When beta-Ga2Se3 (Cc) is calculated with TASK, the calculated band gap is 2.38 eV. In the lab, Ga2Se3 (Cc) shows a band gap of 1.98 eV (β, 300 K, indirect, optical absorption).
We ran r2SCAN on Ba2EuNbO6 (C2/m) and found that its bulk modulus is 136 GPa.
We ran r2SCAN on Ba2La3Ti3NbO15 (P3c1) and found that its free path beyond which half of the heat is carried at 300 K by the Boltzmann equation in r2SCAN is 9.9 nm and its share of the heat-carrying phonons' scattering that is by four-phonon collisions at 300 K by the Boltzmann equation in r2SCAN is 13.6 %.
When SmPtSn (P-62m) is calculated with r2SCAN, the shear modulus is 56 GPa and the Young's modulus is 145 GPa.
We ran r2SCAN on NiPdSn4 (P4/mmm) and found that its density is 8.28 g/cm³, its energy above competing phases is 14 meV/atom, its cohesive energy is 3.86 eV/atom and its states at Fermi level is 0.37 per eV per atom.
We ran r2SCAN+rVV10 on NaYS2 (R-3m) and found that its shear modulus is 35 GPa and its Young's modulus is 86 GPa.
We ran r2SCAN on NiAs-type BeSe and found that its electronic permittivity by r2SCAN is 10.14. Experimentally, BeSe (F-43m) has an electronic permittivity of 6.1.
When Ba2Ta2O7 (Cmcm) is calculated with r2SCAN, the formation energy is -3.30 eV per atom.